Calculated properties

| formula | space group | case | lab value | functional | volume [Å³ per atom] |
|---|---|---|---|---|---|
| SrPt2ZnIn2 | #191 | NM calculation | - | r²SCAN | 21.0 |
| GdBO3 | #62 | - | GdBO3 (P63/mmc): volume = 12.60 Å³/atom (diffraction) | r²SCAN | 16.6 |
| Rb3AgTe2 | #167 | - | - | r²SCAN | 47.2 |
| Tl2HgGeTe4 | #121 | - | volume = 30.85 Å³/atom (175 K, diffraction) | r2SCAN+rVV10 | 31.6 |